Q: What does r2SCAN+rVV10 give for Ag₃As₂ in Pbcm, no. 57?
A: The volume is 19 Å³ per atom.

Task: estimate the r2SCAN result for Nb4Mn3Ge in I4/mmm.
Answer: volume 16 Å³ per atom

Q: What does r2SCAN give for Ti₂NbSn in P4₂/mmc, no. 131?
A: The volume is 18 Å³ per atom.

Q: What does r2SCAN+rVV10 give for WNiP₂ in P2₁/m, no. 11 (spin-restricted)?
A: The volume is 13 Å³ per atom.

Q: What does r2SCAN+U give for ScNbO₄ in Pnc2, no. 30?
A: The volume is 12 Å³ per atom.

Q: What does r2SCAN+rVV10 give for MgMn2Rh2P4 in P21/m?
A: The volume is 15 Å³ per atom.

Q: What does r2SCAN+rVV10 give for Co₂Sc₂Se₅ in C2/m, no. 12?
A: The volume is 21 Å³ per atom.

Task: estimate the r2SCAN result for VFe2Ni9 in P-3m1.
Answer: volume 11 Å³ per atom

Task: estimate the r2SCAN+rVV10 result for AsTeF in P2₁, no. 4.
Answer: volume 24 Å³ per atom

Q: What does r2SCAN give for CaSi₂Sb in P2/c, no. 13?
A: The volume is 25 Å³ per atom.

Task: estimate the r2SCAN+U result for Hg₂Mn₃O₈ in C2/m, no. 12.
Answer: volume 12 Å³ per atom

Q: What does r2SCAN give for CaCdVO₃Te in P1, no. 1?
A: The volume is 20 Å³ per atom.

Q: What does r2SCAN give for ZrO2 in C2/m?
A: The volume is 16 Å³ per atom.
In the lab, ZrO2 (P21/c) shows a volume of 11.74 Å³/atom (diffraction).

Q: What does r2SCAN give for BaO in P4/nmm?
A: The volume is 20 Å³ per atom.

Q: What does r2SCAN+U give for CuZnV₂O₆ in P-1, no. 2?
A: The volume is 12 Å³ per atom.

Q: What does r2SCAN+rVV10 give for NiTi2Te5 in R-3m?
A: The volume is 26 Å³ per atom.

Task: estimate the r2SCAN result for NbMn₃Ir₅ in R3, no. 146.
Answer: volume 14 Å³ per atom

Task: estimate the r2SCAN result for Heusler Au₂MnIn.
Answer: volume 18 Å³ per atom

Task: estimate the r2SCAN+rVV10 result for Ga₂TiS₅ in Pm, no. 6.
Answer: volume 21 Å³ per atom

Task: estimate the r2SCAN+rVV10 result for Al₂RhSe₄Br in P2₁/c, no. 14 (spin-restricted).
Answer: volume 22 Å³ per atom

Task: estimate the r2SCAN result for Cs2SrSi4 in P213.
Answer: volume 34 Å³ per atom

Q: What does r2SCAN give for ZrGe in Cmcm, no. 63?
A: The volume is 19 Å³ per atom.

Task: estimate the r2SCAN result for Sr2FeAuS4 in Pccm.
Answer: volume 27 Å³ per atom

Task: estimate the r2SCAN+U result for ZrTiVO6 in P2/c.
Answer: volume 10 Å³ per atom

Task: estimate the HSE06 result for CuFeO(AsO₄) in C2/c, no. 15.
Answer: volume 12 Å³ per atom

Q: What does r2SCAN give for U₃N₅ in P2₁/c, no. 14?
A: The volume is 14 Å³ per atom.

Task: estimate the r2SCAN result for NbSn₂ in Fddd, no. 70 (spin-restricted).
Answer: volume 23 Å³ per atom
When NbSn2 (Fddd) is measured, the volume is 22.12 Å³/atom (diffraction).

Q: What does r2SCAN+U give for BaLaYMnO₆ in P2₁, no. 4?
A: The volume is 14 Å³ per atom.

Task: estimate the r2SCAN result for BaSrRuNbO₆ in Fddd, no. 70.
Answer: volume 13 Å³ per atom

Q: What does PBEsol give for LiNiPd₂ in P4/mmm, no. 123?
A: The volume is 13 Å³ per atom.

Task: estimate the r2SCAN result for InMo₂N₃ in P6₃/mmc, no. 194.
Answer: volume 12 Å³ per atom

Task: estimate the r2SCAN result for Ca₂GaSnN₃ in P2₁/c, no. 14.
Answer: volume 15 Å³ per atom